Within MEAM (force field), L12 PtCu3 (-0.75% biaxial strain parallel to (111)) is found to have a strain energy of 1.224 meV/atom and a mean in-plane normal stress in the tension-positive convention of -2.102 GPa. Measurements on NaAlSi (P4/nmm) find a resistivity of 1660 μΩ cm (tetragonal anti-PbFCl type, in the basal plane, 300 K, electrical transport) and a resistivity of 19700 μΩ cm (tetragonal anti-PbFCl type, along c, 300 K, electrical transport). NaAlSi in P4/nmm was studied in r2SCAN (remark: doubtful), where its phonon-limited in-plane resistivity ρ_ab at room temperature equals 100.6 uOhm cm, its c-axis electron-phonon resistivity at room temperature equals 3365 uOhm cm, its EPC constant λ equals 0.311 and its 300 K electron mean free path equals 9.199 nm. Within PET-OMat-S (machine-learned potential), B1 KF (+1.5% biaxial strain parallel to (001)) is found to have a strain energy of 1.781 meV/atom and a mean in-plane normal stress in the tension-positive convention of 0.913 GPa. Experiment gives LaAs (Fm-3m) a = 6.13 Å (NaCl type (B1)). Within r2SCAN, rock-salt LaAs in Fm-3m, #225 is found to have a theoretical density of 5.956 g/cm3, an average distance from each atom to its closest neighbor of 3.101 angstrom, an a of 6.201 angstrom and an average distance from the As site to its 6 nearest neighbors of 3.101 angstrom. As measured, Si0.5Ge0.5 (alloy, amorphous) has an optical gap of 1.43 eV (film, hydrogenated a-Si,Ge:H, about 50 at.% Ge, magnetron sputtered, Tauc plot). Within HSE06, SiGe in Pmma (-1.5% biaxial strain in the (001) plane, other dimensions held) is found to have a computed VBM–CBM gap of 0.8 eV. Measurements on unstrained BAs (zincblende, F-43m) find a Debye temperature of 800 K. cubic BAs in F-43m (+0.75% biaxial strain in the (001) plane) was studied in PBEsol, where its polycrystalline longitudinal sound velocity equals 7.642 km/s, its polycrystalline shear wave velocity equals 4.943 km/s and its Debye temperature from elastic constants equals 674.7 K. Experiment gives ZrO2 (tetragonal, P42/nmc) at ambient pressure a band gap of 5.8 eV. Within HSEsol, ZrO2 in P42/nmc (at 7.5 GPa) is found to have a computed VBM–CBM gap of 5.7 eV. In the lab, unstrained BP (F-43m) shows a band gap of 2.1 eV (indirect). Within LDA, wurtzite BP in P6_3mc, #186 (+3% uniaxial deformation along [0001], cell otherwise fixed) is found to have a computed VBM–CBM gap of 0.9 eV. CdO in Fm-3m, #225 (+0.75% biaxial strain parallel to (111)) was studied in PBEsol (remark: doubtful), where its D(E) averaged from about 0.2 eV below to about 0.2 eV above E_F equals 0.045 states/eV per atom. NbAlC in P4/nmm, #129 was studied in SevenNet-0 (machine-learned potential) (remark: doubtful: the cell is unstable against strain in DFT), where its Voigt–Reuss–Hill shear modulus equals 57.39 GPa, its aggregate Young's modulus Y (VRH) equals 153.6 GPa, its elastic constant C11 equals 284.4 GPa, its elastic constant C12 equals 201.1 GPa, its elastic constant C13 equals 109.7 GPa and its elastic constant C33 equals 153.6 GPa. In the lab, PbSe (Fm-3m) at ambient pressure shows a volume of 28.71 Å³/atom (diffraction). Within GFN1-xTB (tight binding), clausthalite (PbSe) (P = 4 GPa) is found to have a mean atomic volume of 25 Å3/atom. Within PET-OMAD-S (machine-learned potential), half-Heusler TiPtGe in F-43m is found to have a polycrystalline longitudinal sound velocity of 4.799 km/s, a polycrystalline shear wave velocity of 2.399 km/s and a Debye temperature from elastic constants of 310.1 K.